At the DFT-PBE level, a F-on-C substitution (F_{C}) in trigonal TaNb2CN2 (space group P3m1) (on 1 of 4 sublattice sites) shows a lattice constant a of 2.981 Å, a lattice constant c of 8.739 Å, a mean distance from the doped site to its 6 nearest neighbours of 2.327 Å and a change in volume per atom of 0.728 %.
According to rev-vdW-DF2, Bi substituting for Cd in PbCdSSe (space group P3m1) (1 in 9) has a lattice constant a of 4.070 Å, a lattice constant c of 7.088 Å, a mean distance from the doped site to its 6 nearest neighbours of 2.888 Å and a change in volume per atom of 1.459 %.
At the PBE+D3(BJ) level, trigonal MoSeTe (space group P-3m1) shows a lattice constant a of 3.381 Å, a lattice constant c of 13.20 Å, a density of 7.693 g/cm³, a mean distance to the nearest neighbour of 2.593 Å and a mean spacing of the layers of 6.597 Å.
At the DFT-PBEsol level, a Sc-on-Ta substitution (Sc_{Ta}) in L12 TaCo3 (space group Pm-3m) (on 1 of 8 sublattice sites) shows a lattice constant a of 3.593 Å, a mean distance from the doped site to its 12 nearest neighbours of 2.566 Å and a change in volume per atom of 0.282 %.
At the DFT-PBEsol level, orthorhombic Ni2Ge (space group Pnma) shows a lattice constant a of 5.047 Å, a lattice constant b of 3.788 Å, a lattice constant c of 7.184 Å, a density of 9.191 g/cm³, a mean distance to the nearest neighbour of 2.359 Å and a shortest distance between two atoms of 2.343 Å.
According to DFT-PBEsol, a sheet of Sb2S3 (under -0.5% of biaxial strain in its plane) has a lattice constant a of 3.844 Å and a height between the outermost atoms of 6.499 Å.
According to DFT-PBE, a Sn-on-Hf substitution (Sn_{Hf}) in trigonal HfZr2N3 (space group P-3m1) (on 1 of 4 sublattice sites) has a lattice constant a of 3.272 Å, a lattice constant c of 7.959 Å, a mean distance from the doped site to its 6 nearest neighbours of 2.376 Å and a change in volume per atom of 2.652 %.
According to DFT (r2SCAN), monoclinic WGeSi (space group Cm) has a lattice constant a of 7.984 Å, a lattice constant b of 4.625 Å and a lattice constant c of 12.23 Å.
At the DFT-PBEsol level, karrooite (MgTi2O5) (space group Cmcm) shows a lattice constant a of 3.727 Å, a lattice constant b of 9.716 Å, a lattice constant c of 9.998 Å, a density of 3.670 g/cm³, a mean distance to the nearest neighbour of 1.886 Å and a shortest distance between two atoms of 1.804 Å. In experiments on MgTi2O5 (Cmcm), a = 3.745, b = 9.728, c = 9.99 Å (diffraction, on the paper's own axes) and the density is 3.66 g/cm³.
At the DFT-PBEsol level, SnGeO4 (space group Pmn21) shows a lattice constant a of 3.066 Å, a lattice constant b of 9.233 Å and a lattice constant c of 4.575 Å.
At the DFT-PBE level, SnHfSi2O8 (space group Cmmm) shows a lattice constant a of 6.394 Å, a lattice constant b of 6.543 Å, a lattice constant c of 5.944 Å, a density of 6.429 g/cm³, a mean distance to the nearest neighbour of 1.863 Å and a mean distance from Sn to its 6 nearest neighbours of 2.070 Å.
At the DFT-PBEsol level, monoclinic ordered Zr0.5Ti0.5O2 (space group Pc) shows a lattice constant a of 4.948 Å, a lattice constant b of 4.953 Å, a lattice constant c of 5.340 Å, a density of 5.186 g/cm³, a mean distance to the nearest neighbour of 1.910 Å and a β of the conventional cell of 96.42 °. In the lab, Zr0.5Ti0.5O2 (orthorhombic, Pbcn) shows a density of 5.15 g/cm³ (theoretical density from unit cell).
According to rev-vdW-DF2, Al substituting for Ge (site 1 of 4) in Ge4SSe3 (space group Pm) (6.25% Al) has a lattice constant a of 4.315 Å, a lattice constant b of 3.825 Å, a lattice constant c of 10.96 Å, a mean distance from the doped site to its 3 nearest neighbours of 2.517 Å and a change in volume per atom of -1.518 %.
At the r2SCAN+D3(BJ) level, trigonal Sn4Pt4SbS15 (space group P3m1) shows a lattice constant a of 7.300 Å and a lattice constant c of 10.76 Å.
At the DFT (r2SCAN) level, C substituting for N in HfZrN (space group Pmn21) (1 in 8) shows a lattice constant a of 3.289 Å, a lattice constant b of 5.388 Å, a lattice constant c of 5.372 Å, a mean distance from the doped site to its 6 nearest neighbours of 2.277 Å and a change in volume per atom of 0.854 %.
According to DFT-PBEsol, a Sn-on-Sb substitution (Sn_{Sb}) in semi-Heusler MnCuSb (on 1 of 8 sublattice sites) (remark: not the ground state) has a lattice constant a of 5.970 Å, a mean distance from the doped site to its 4 nearest neighbours of 2.592 Å and a change in volume per atom of -0.166 %.
At the DFT-PBEsol level, β-MnO2 (space group P42/mnm) shows a lattice constant a of 4.376 Å and a lattice constant c of 2.832 Å. In experiments on it, a = 4.39, c = 2.87 Å (pyrolusite (β, rutile type)).
According to DFT-PBE, an Y-on-Zr substitution (Y_{Zr}) (site 2 of 2) in monoclinic ZrO2 (space group C2/m) (doped with 8.33% yttrium) has a lattice constant a of 13.43 Å, a lattice constant b of 4.029 Å, a lattice constant c of 7.111 Å, a mean distance from the doped site to its 6 nearest neighbours of 2.263 Å and a change in volume per atom of 1.556 %.
At the r2SCAN+rVV10 level, SnSSe (space group P3m1) shows a lattice constant a of 3.747 Å and a lattice constant c of 12.21 Å.
At the DFT-PBEsol level, rock-salt ZrN (space group Fm-3m) shows a lattice constant a of 4.555 Å, a density of 7.397 g/cm³, a mean distance to the nearest neighbour of 2.277 Å and a mean distance from N to its 6 nearest neighbours of 2.277 Å. Experimentally, it has a = 4.61 Å (rock salt) and a density of 7.32 g/cm³ (cubic, 293 K).
At the DFT-PBEsol level, orthorhombic MgNiF4 (space group Cmmm) shows a lattice constant a of 6.517 Å, a lattice constant b of 6.567 Å, a lattice constant c of 3.065 Å, a density of 4.026 g/cm³, a mean distance to the nearest neighbour of 1.989 Å and a mean distance from Ni to its 6 nearest neighbours of 1.999 Å.
At the DFT (r2SCAN) level, an O-on-N substitution (O_{N}) in tetragonal Hf4CN2 (space group I4/mmm) (on 1 of 10 sublattice sites) shows a lattice constant a of 4.532 Å, a lattice constant c of 9.245 Å, a mean distance from the doped site to its 6 nearest neighbours of 2.333 Å and a change in volume per atom of 0.030 %.
At the DFT-PBEsol level, HfSiO4 (space group P21) shows a lattice constant a of 7.919 Å, a lattice constant b of 7.945 Å, a lattice constant c of 7.920 Å, a density of 3.607 g/cm³, a mean distance to the nearest neighbour of 1.723 Å and a β of the conventional cell of 90.45 °. Experimentally, HfSiO4 (hafnon, I41/amd) has a density of 6.97 g/cm³ (calculated from X-ray cell, synthetic).
According to DFT-PBE, K2AgAs (space group Cmcm) has a lattice constant a of 10.13 Å, a lattice constant b of 7.951 Å, a lattice constant c of 6.139 Å, a density of 3.505 g/cm³, a mean distance to the nearest neighbour of 3.002 Å and a mean distance from As to its 2 nearest neighbours of 2.563 Å.